First-principles data

Measurements on MgZnO2 (alloy, P63mc) find a band gap of 4.5 eV (film). Calculations on the (100) surface of MgZnO2 (space group Pmn21) (9.9 Å film) with PBE0@PBE yield a calculated energy gap of 4.55 eV.
As measured, AlCu (body-centered orthorhombic) has a band gap of 0 eV (metallic, no gap). With vdW-DF, we obtain for AlCu (space group R-3m) a calculated energy gap of 0.00 eV.
With r2SCAN+D4, we obtain for SrCa (space group No. 123) a calculated energy gap of 0.00 eV.
With LDA, we obtain for WMoTe4 (space group No. 6) a calculated energy gap of 0.00 eV.
As measured, bulk PbSe (Fm-3m) has a band gap of 0.28 eV (300 K, direct). Calculations on the (001) surface of rock-salt PbSe (space group Fm-3m) (12.2 Å film) with PBE yield a calculated energy gap of 0.91 eV.
Calculations on Bi3SbTe6 (space group No. 8) with rVV10 yield a calculated energy gap of 0.16 eV.
With HSE06, we obtain for KAlTi2O6 (110) (space group No. 38) (6.4 Å film) a calculated energy gap of 1.53 eV.
With LDA, we obtain for the (100) surface of TiWGe2Si2 (space group C2) (4.2 Å film) a calculated energy gap of 0.00 eV.
Calculations on the (010) surface of PtNiGe2 (space group P21/c) (5.9 Å film) with PBEsol yield a calculated energy gap of 0.00 eV.
Calculations on Sc3Al2N5 (100) (space group No. 12) (13.3 Å film) with PBEsol yield a calculated energy gap of 0.31 eV.
With r2SCAN+rVV10, we obtain for a 2D sheet of SnGeSeTe (space group No. 6) (3 layers) a calculated energy gap of 0.51 eV.
In experiments on bulk ZnO (P63mc), the band gap is 3.2 eV (300 K). Calculations on the (10-10) surface of wurtzite ZnO (space group P63mc) (5.6 Å film) with LDA yield a calculated energy gap of 1.33 eV.
Measurements on bulk AlSb (F-43m) find a band gap of 1.62 eV (300 K). With LDA, we obtain for cubic aluminum antimonide (110) (4.4 Å film) a calculated energy gap of 1.47 eV.
With HSE06, we obtain for Mg4SnSiO8 (space group No. 216) a calculated energy gap of 4.98 eV.
Calculations on SnSi3 (11-20) (space group No. 156) (6.0 Å film, hydrogen-capped) with PBEsol yield a calculated energy gap of 1.99 eV.
With HSE06, we obtain for Cd2TeSe (space group P-4m2) a calculated energy gap of 1.25 eV.